Simulation summary

amorphous In-Zn-O with In:Zn = 1:5, Zn atom (bonded to 5 O; 2.73 Å from the defect) at interstitial H (charge +1; as a hydroxyl; nearest metals Zn at 2.4 Å, Zn at 2.4 Å, Zn at 2.6 Å, Zn at 2.7 Å and Zn at 2.7 Å) by DFT (r2SCAN) (remark: not checked against measurements; a learned potential made the glass; without the cell's charged background, about 0.2 eV higher per unit of positive charge; with the core hole its sign may differ) -> Zn 1s XPS binding energy shift (initial-state approximation) referenced to the mean of all Zn sites in the defect-free film -0.21 eV, initial-state Zn 1s core-level binding energy shift relative to the same atom in the defect-free structure 0.29 eV
the reaction MoO(OH)I2* → MoO2I2* + H* on Mo(321) by harmonic transition-state theory on optB88-vdW//rev-vdW-DF2 (remark: the same calculation in rev-vdW-DF2 missed its lab check on barriers; the barrier may be far too high, as the path may not begin at the reactant's lowest pose) -> 300 °C reverse rate constant per site at unit coverages, log10(k/s⁻¹) -0.3
Mo(CO)6 adsorbed on the clean β-Ga2O3(010) surface, intact molecule, surface coverage 0.73 nm^-2 by ωB97M-V//r²SCAN+rVV10 (remark: not checked against measurements; the surface is metastable, as it has a lower form) -> adsorption energy, negative when adsorption is favourable -1.71 eV
3-layer stack of H-MoTe2 in AbA BcB AbA stacking, sites labeled bottom to top, uppercase for anions, carriers induced equally by top and bottom gates, Fermi-Dirac occupations at 300 K, frozen geometry by r²SCAN+rVV10 (remark: not checked against measurements) -> proportion of carriers residing in layer 1 from the bottom for a total sheet hole density of 0.3×10¹³ cm⁻² 0.19, proportion of carriers residing in layer 2 from the bottom for a total sheet hole density of 0.3×10¹³ cm⁻² 0.62, proportion of carriers residing in layer 3 from the bottom for a total sheet hole density of 0.3×10¹³ cm⁻² 0.19, fraction of the 2DEG in layer 1 from the bottom at sheet density ns = 0.3×10¹³ cm⁻² 0.34, fraction of the 2DEG in layer 2 from the bottom at sheet density ns = 0.3×10¹³ cm⁻² 0.32, fraction of the 2DEG in layer 3 from the bottom at sheet density ns = 0.3×10¹³ cm⁻² 0.34
underdense amorphous InGaZnO4 of density 4.75 g/cm³, In atom (bonded to 5 O at 2.04 to 2.22 Å), melt-quench model no. 5, without defects by LAK on r²SCAN geometries (remark: such values missed their lab check, which had only other elements; a learned potential made the glass) -> indium-115 quadrupolar coupling C_Q 139 MHz
gas-phase abstraction Ru(C6H6)(chd) + OH → Ru(cyclo[CH2CHCHCHCHCH])(C6H6) + H2O, chd: 1,3-cyclohexadiene by transition-state theory with Eckart tunneling on PBE0-D3(BJ)//ωB97X-D3(BJ) (remark: not checked against measurements; in ωB97M-V at 300 °C it's limited by collisions, so only an upper bound; part of the path wasn't followed, so the barrier may be higher; overstated, as the saddle lies below the reactants) -> base-10 logarithm of the limiting high-pressure rate constant k∞ in cm³ molecule⁻¹ s⁻¹ at 100 °C -9.3, base-10 logarithm of the limiting high-pressure rate constant k∞ in cm³ molecule⁻¹ s⁻¹ at 200 °C -9.2, base-10 logarithm of the limiting high-pressure rate constant k∞ in cm³ molecule⁻¹ s⁻¹ at 300 °C -9.2, base-10 logarithm of the limiting high-pressure rate constant k∞ in cm³ molecule⁻¹ s⁻¹ at 400 °C -9.2
an isolated pair of neutral Si and S atoms, lowest electronic state found, head-on collision, by centre-of-mass energy by scalar-relativistic r²SCAN (remark: not checked against measurements) -> r_min(E = 1000 eV) 0.4157 Å, r_min(E = 3000 eV) 0.2506 Å
clean (0001)-oriented α-Al2O3 surface, surface Al atom (bonded to 5 O; 1.5 Å below the adsorbate-free surface's top heavy atom) beside reacted SiI4 (split into I3Si (on Al and O) and I (on Al)), adsorbate coverage of 0.73 per nm² by r²SCAN+rVV10 (remark: other products may be lower) -> shortest Al–O bond 1.79 Å, d_max(Al–O) 1.89 Å
a-SiO2 (4.1 OH/nm²), tricarbonyl(trimethylenemethane)ruthenium adsorbed on a full inhibitor layer of trimethoxy(phenyl)silane (bound by SiPh(OMe)3 + H* → SiC8H11O2* + CH4O; 2.1 per nm²), less one molecule per cell,, slab cell with a surface area of 1.45 nm² by transition-state theory on ωB97M-V//r²SCAN+rVV10 (remark: not checked against measurements; one patch of a glass that a learned potential made; the reference layer relaxed to a lower form; the slab has a lower form; with estimated vibrations) -> Arrhenius activation energy of molecular desorption at 250 °C 0.72 eV, lg(k_des/s⁻¹), molecular desorption, T = 150 °C 9.0, lg(k_des/s⁻¹), molecular desorption, T = 250 °C 10.7, lg(k_des/s⁻¹), molecular desorption, T = 350 °C 11.8
silicon (100) surface, 2×1 dimer reconstruction, with one hydrogen atom on each dimer atom, bis(cyclopentadienyl)dihydridomolybdenum adsorbed, slab cell with a surface area of 1.18 nm² by r²SCAN+rVV10 (remark: not checked against measurements) -> molecular adsorption energy (negative if bound) -0.50 eV
fluorinated monoclinic ZrO2(-111), with 18.0 F per nm², reaction Zr* + 4 F* + Ga(NMe2)3(g) → Zr vacancy + ZrF3(NMe2)(g) + GaF(NMe2)2(g) at a top Zr atom (originally bonded to already come out onto the surface, 6.4 Å from its site, and has 6 F), in a rebuilt form of the surface, 1.33 nm² cell by rev-vdW-DF2//r²SCAN+rVV10 (remark: r2SCAN+rVV10 missed its lab check on which materials etch; the surface has many rebuilt forms, and lower ones may exist; the surface is metastable, as it has a lower form) -> overall ΔE per removed atom 2.40 eV
vacant O site in amorphous In–Ga–Zn oxide (In:Ga:Zn = 1:3:2), averaged over sites by HISS (remark: a learned potential made the glass; not checked against measurements) -> Em,min for one vacancy hop, q = +2 0.71 eV
Au2Al (#62), r2SCAN-relaxed structure, b < a < c by DFT (r2SCAN) -> Sharvin conductance per unit area through the (001) plane 0.390 ×10¹⁵ S/m², Sharvin conductance per unit area through the (100) plane 0.518 ×10¹⁵ S/m², Sharvin conductance per unit area through the (010) plane 0.589 ×10¹⁵ S/m², Sharvin conductance per unit area through the (110) plane 0.564 ×10¹⁵ S/m², Sharvin conductance per unit area through the (101) plane 0.476 ×10¹⁵ S/m², Sharvin conductance per unit area through the (011) plane 0.567 ×10¹⁵ S/m²
amorphous In-Ga-O with In:Ga = 1:2, In atom (neighbours O at 2.11, 2.16, 2.19, 2.19, 2.20 and 2.27 Å; nearest metal Ga at 3.12 Å; 2.08 Å from the defect) at an O vacancy (charge +2; the missing O was bonded to 2 In and 2 Ga; nearest metals In at 2.1 Å, Ga at 2.4 Å, Ga at 2.5 Å, In at 2.5 Å and Ga at 3.6 Å) by r²SCAN ΔSCF (remark: not checked against measurements; a learned potential made the glass; without the cell's charged background, about 0.2 eV higher per unit of positive charge) -> ΔBE(In 3d) relative to the In mean in the defect-free film -0.05 eV
wurtzite beryllium oxide, Ru_i center, at the chemical-potential limit giving the lowest formation energy, Δμ(Ru) = 0 eV (elemental reference) by r²SCAN with HSE06 band edges (remark: a lower state may be missing; not checked against measurements) -> ΔEf(q = +1) with the Fermi energy at the VBM 7.89 eV, ΔEf(q = 0) with the Fermi energy at the VBM 13.79 eV, ΔEf(q = -1) with the Fermi energy at the VBM 20.16 eV, ΔEf(q = -2) with the Fermi energy at the VBM 27.26 eV
sinoite (disilicon dinitride oxide), C_N–C_N, charge 0, C1 symmetry, atom: the other of the defect's two C, with 3 Si as neighbours by DFT (r2SCAN) -> maximum eigenvalue of the atom's 3×3 on-site Hessian block (all other atoms frozen) 35.9 eV/Å², middle eigenvalue of the on-site force-constant matrix with all other atoms held fixed 35.2 eV/Å², minimum principal value of the onsite force-constant tensor Φii (all other atoms clamped) 8.29 eV/Å²
dissociative (e,2e) reaction of gas-phase BH3(CO) leading to neutral BH2(CO) and the H⁺ ion by B2GP-PLYP-D3(BJ)//ωB97X-D3(BJ) (remark: not checked against measurements) -> 0 K thermochemical limit for the reaction 16.80 eV
bare, unpassivated (10-10) AlN, Al atom (bonded to 3 Cl, and to 2 N and Al of the surface) of intact adsorbed AlCl3, adsorbate coverage of 1.08 per nm² by r²SCAN ΔSCF on r²SCAN+rVV10 geometries (remark: its lab check passed, but had no case like this; its calibration, in a metal, may not carry over; at best metastable, as a reacted form is lower) -> Al 2p3/2 core-level binding energy (CLBE, from the surface's pre-adsorption vacuum level, aligned to one measured peak) 80.26 eV
hydroxylated wurtzite ZnO(0001), with 5.6 bridging OH per nm², band of the symmetric C-H stretch of CH3 bonded to Si (3 modes per cell) at the reacting site after the step O-H* + SiMe3(NMe2) → O-SiMe3* + HNMe2, 1.1 nm² cell by DFT (PBEsol) (remark: not checked against measurements; the slab has an unscreened polarization field; the product may have lower forms; rough, from few k-points) -> infrared intensity per cell, sum of the two in-plane polarizations 36 km/mol
wurtzite GaN (P63mc), Ir on Ga's site, net spin 1 μB at charge +1 and 2 μB at charge 0 by hybrid DFT (HSE06) (remark: such barriers missed their lab check, and real ones can be far lower) -> non-radiative electron-capture barrier by Marcus theory, starting from charge state +1 0.19 eV, Marcus hole-capture barrier, q = 0 0.71 eV
gas-phase dissociation MgCl(OiPr)⁺ → MgCl⁺ + OiPr by ωB97M-V//ωB97X-D3(BJ) (remark: not checked against measurements) -> 0 K dissociation energy 2.63 eV
4H-silicon carbide, V_Si–F_i, 4H polytype, charge -1, spin 1, on the hexagonal site of Si, about Cs symmetry, nucleus: F with 1 C at 1.43 Å, part of the defect, 2.41 Å from the atom with the most spin by PBEsol on HSE06 geometries -> spin density integrated over the atom's Voronoi cell 0.095 electrons
gaseous SeCl, name: selenium monochloride by ωB97X-D3(BJ) -> Se–Cl distance 2.116 Å
Li2AgSn (#225) by DFT (r2SCAN) (remark: the lattice has imaginary phonons at 295 K in one or more functionals) -> lattice parameter a 6.482 Å; vs experiment: a = 6.565 Å (diffraction)
hydroxylated m-HfO2(-111) with 2.3 terminal and 2.3 bridging OH plus 2.3 H2O per nm², etch step *Hf + *OH + HCl(g) + H2O(g) → *Hf-Cl + H2O(g) + H2O(g) (HCl turning OH into H2O, with H2O as the proton's relay), A = 1.31 nm² per surface cell by RPBE//r²SCAN+rVV10 (remark: not checked against measurements) -> ΔEco-ads of the two molecules prior to reaction (negative means binding) -0.35 eV, reaction energy from the separated reactants to the separated products -0.46 eV, reaction energy with products still adsorbed, relative to the separated reactants -0.95 eV, desorption energy of the two gaseous products together 0.48 eV
gaseous P(NMe2), name: (dimethylamido)phosphorus by CCSD(T)//ωB97X-D3(BJ) (remark: not checked against measurements; spin-contaminated) -> IE_v 6.88 eV, adiabatic ionisation energy 6.83 eV, vertical electron affinity 0.44 eV, adiabatic electron affinity EA_ad 0.63 eV
amorphous oxide with a metal composition of In:Ga:Zn = 1:2:1, Zn atom (neighbours O at 1.91, 1.94 and 2.18 Å; H at 1.61 Å; nearest metal Ga at 3.14 Å; 1.61 Å from the defect) at interstitial H (charge -1; as H on metal; nearest metals Zn at 1.6 Å, In at 1.9 Å, Ga at 2.8 Å, In at 2.9 Å and In at 2.9 Å) by LAK on r²SCAN geometries (remark: such values missed their lab check; a learned potential made the glass; usually not the lowest form at this charge) -> QCC C_Q for Zn-67 24.8 MHz, asymmetry parameter of the nuclear quadrupole interaction 0.33
gas-phase reaction HiPr-amd → CH3CH(CH3)NHC(CH3)NCHCH3 + CH3, HiPr-amd: N,N'-diisopropylacetamidine by a collision-limit estimate on ωB97M-V//PBE0-D3(BJ) with Lindemann falloff (remark: not checked against measurements) -> log10 of an upper bound on the rate constant in s⁻¹ at 300 °C, in 100 Pa of N2 -9.4
gaseous POCl3⁻, doublet, anion of: phosphoryl chloride by ωB97X-D3(BJ) -> vibrational zero-point energy 0.203 eV, harmonic frequency of the softest vibrational mode 83 1/cm, highest harmonic frequency 1270 1/cm
a 2-atom Mg cluster on W(110), lowest form found, unreacted with the surface by RPBE (remark: the same calculation in r2SCAN+rVV10 missed its lab check) -> cluster binding energy per atom vs. separated adatoms on the surface (positive = bound) 0.03 eV, E_detach (one atom to an isolated adatom) 0.07 eV, E_f/atom, referenced to the bulk metal -0.46 eV, average binding energy per atom of the supported cluster, free-atom reference (positive = bound) 1.80 eV
H-terminated Si(001)-(2×1) with a subsurface P neighbour (one atom, just below the reaction site), reaction Si3H8(g) + H* → SiH3* + Si2H6(g) (exchange with a surface group; the molecule's Si atom gives one of its own H atoms to the leaving group, and takes the surface's) at a surface Si atom, lateral cell area of 2.36 nm² by r²SCAN+rVV10 (remark: its electronic state is in doubt; other bonds change too) -> difference in zero-point energy between the transition state and the adsorbed state -0.11 eV, ZPE correction to the apparent activation barrier, measured from the separated reactants -0.07 eV
Nb (niobium) (#229), Pd_Nb at the (112) CTB, with an in-plane translation away from the ideal structure by RPBE on r²SCAN geometries (remark: not checked against measurements) -> segregation energy at the site closest to the fault plane (negative = bound) -0.008 eV